At the hybrid DFT (HSE06) level, CsCl-type cesium iodide shows a calculated lowest direct bandgap of 4.774 eV. In the lab, it shows a band gap of 6.2 eV. According to DFT (PBE), BrClTl2 (P4/mmm, No. 123) has a calculated lowest direct bandgap of 2.062 eV. According to GW (G0W0@PBE), yttrium nitride (YN) (P63/mmc, No. 194) (starting from the NiAs-type structure) has a calculated lowest direct bandgap of 0.912 eV. In the lab, YN (Fm-3m) shows a smallest direct gap of 1.45 eV (powder, optical absorption edge). At the PW91 level, O9PbSr2Ti3 (P4/mmm, No. 123) (pressurized to 16 GPa) shows a calculated lowest direct bandgap of 2.180 eV.